First-principles data

* TiAu2 (space group #139), Lu substituting for Au (LuAu), 1 of 18 replaced: AM05 density of states within about 0.4 eV of the Fermi energy 0.865 states/eV per atom, electron spin polarization in an energy window around EF 20.52 %, net spin magnetic moment per cell 5.543 μB, maximum local spin moment 0.688 μB
* Ru5Ni (space group R32), (10-10) surface, 4.0 Å film: PET-OMat-S (machine-learned potential) surface energy σ 2.90 J/m^2
* Mg2La2BiSbO (space group #63): TM (remark: doubtful: it includes the strain energy of another functional's geometry) enthalpy of formation -1.37 eV per atom
* ordered PbS0.25Se0.5Te0.25 (space group #10), neutral Te-on-Pb antisite defect (TePb) (next to 1 S, 3 Se and 2 Te), supercell size: 32 atoms: hybrid DFT (HSE06) (remark: doubtful: the cells may differ in a second way, such as a distortion that only some of them made, so their differences needn't come from the stated change) theoretical largest eigenvalue gap in the neighborhood of the Fermi level 0.579 eV, theoretical energy of the lowest unoccupied state relative to the highest occupied state 0.579 eV
* ordered Sn0.25Si0.75 (space group #59), neutral missing Sn atom (VSn), supercell size: 32 atoms: hybrid DFT (HSE06) theoretical energy of the lowest unoccupied state relative to the highest occupied state 0.000 eV
* Ag2TeSe4 (space group Pbam), Sb substituting for Se (2-fold site), 1 in 16: DFT (LDA) (remark: doubtful: it includes the strain energy of another functional's geometry) substitution energy E_sub -0.19 eV
* SrCu2GeSe4 (space group #40): DFT (r2SCAN) lattice parameter along the a axis 10.76 Å, b 10.82 Å, c lattice constant 6.571 Å [lab value: a = 10.807, b = 10.735, c = 6.541 Å (single crystal, single-crystal X-ray diffraction, on the paper's own axes)]
* NiPSe3 (space group #148), freestanding sheet, 1L nanosheet: HSE06+D3 (remark: not the ground state) theoretical bandgap 1.77 eV [lab value: bulk NiPSe3 (C2/m): optical gap = 1.2 eV]
* BaRh2F12 (space group P-1): DFT (LDA) average volume per atom 12.2 Å^3/atom
* Yb5Sn3 (space group #140), neutral interstitial C atom (C_i), 32-atom simulation cell, Sn-rich chemical potentials: DFT-PBEsol (remark: doubtful: it relaxed to a cell whose proportions differ from the given one's by over 8%) E_f 0.94 eV
* Ti2Pt2GaSb (space group I-42d), (110) surface, 10.7 Å film: HSE12s ionization energy 4.28 eV
* ScHf2NiCu2Al3 (space group #38), neutral missing Cu atom (VCu), relative to the pure elements, supercell of 36 atoms: DFT (r2SCAN) E_f 1.80 eV
* Cs3H2F (space group Immm): hybrid DFT (HSE06) enthalpy of formation -1.02 eV per atom
* HfPd14Al (space group #123): r2SCAN+SOC density of states within about 0.4 eV of the Fermi energy 0.904 states/eV per atom
* ordered AlAs0.5Sb0.5 (space group #122), Ga substituting for Al (GaAl), Ga doping level: 5%: hybrid DFT (HSE06) lattice parameter along the a axis 5.927 Å, c lattice constant 11.81 Å, average distance from the dopant site to its 4 nearest neighbors 2.566 Å, volumetric strain based on volume per atom -0.063 %
* YHf2Rh3 (space group #123), neutral missing Rh atom (VRh) (13-fold site), supercell size: 24 atoms: DFT (r2SCAN) density of states within about 0.4 eV of the Fermi energy 0.681 states/eV per atom
* W2TiMoTe8 (space group P1), neutral W vacancy, 24-atom cell: hybrid DFT (HSE06) density of states within about 0.4 eV of the Fermi energy 0.458 states/eV per atom
* ordered TaTe4I0.5Cl0.5 (space group #1): r2SCAN+D3(BJ) average volume per atom 30.8 Å^3/atom
* Ir2ZnGa (space group #123), neutral interstitial O atom (O_i), relative to the pure elements, supercell of 32 atoms: DFT-PBEsol E_f 1.75 eV
* In4S3Se3 (space group Pm): rVV10 enthalpy of formation -0.52 eV per atom
* MgRuIrSn (space group #216): PBEsol+DMFT largest persistent d-electron local moment in the paramagnet 0.064 μB, highest instantaneous on-site magnetic moment of the d electrons 1.361 μB, quasiparticle mass enhancement 1/Z 1.118
* Ti2FeCoSb2 (space group #122), neutral interstitial C atom (C_i), relative to the pure elements, supercell of 24 atoms: DFT-PBEsol E_f 1.55 eV
* Pt2ZnGa2 (100) (space group #127), t_film = 3.5 Å: PET-OMat-S (machine-learned potential) surface energy σ 1.19 J/m^2
* stannite-type Cu2HgGeS4, In substituting for Cu (InCu), 1 of 10 replaced: hybrid DFT (HSE06) theoretical largest eigenvalue gap in the neighborhood of the Fermi level 0.779 eV, theoretical energy of the lowest unoccupied state relative to the highest occupied state 0.000 eV [lab value: undoped Cu2HgGeS4 (high-temperature orthorhombic, Pmn21): band gap = 1.6 eV]
* ordered In0.125Al0.875As (space group #25), neutral missing As atom (VAs) (site 5 of 6), supercell size: 32 atoms: r2SCAN+rVV10 theoretical energy of the lowest unoccupied state relative to the highest occupied state 0.000 eV
* SrYCuSeTe2 (space group Cmcm): PET-OMat-S+D3(BJ) (machine-learned potential) average volume per atom 26.3 Å^3/atom
* SrMgLaIn (space group #216): PET-OMAD-S (machine-learned potential) minimum optical phonon frequency ω_min at the Γ point (imaginary modes negative) 87.68 1/cm
* In3Al3P2As4 (space group #21), neutral As-on-Al antisite defect (AsAl) (next to 4 As), relative to the pure elements, supercell of 24 atoms: PBEsol+D3 (remark: doubtful: it includes the strain energy of another functional's geometry) E_f 2.30 eV
* Pd5Te2 (100) (space group #12), t_film = 12.4 Å: DFT-PBEsol (remark: doubtful: the cells may differ in a second way, such as a distortion that only some of them made, so their differences needn't come from the stated change) E_vac − EF 4.84 eV
* TiNbMoCo (100) (space group #44), t_film = 6.4 Å: DFT-PBEsol mean nearest-neighbor separation 2.467 Å, vertical distance between the film's topmost and bottommost nuclei 4.897 Å, shortest nearest-neighbor distance 2.396 Å
* Ti3GaCN (space group #164), neutral missing Ti atom (VTi) (next to 6 N), supercell size: 48 atoms: MS0 density of states within about 0.4 eV of the Fermi energy 0.337 states/eV per atom
* Nb3N (space group Pnma): hybrid DFT (HSE06) density of states within about 0.4 eV of the Fermi energy 0.340 states/eV per atom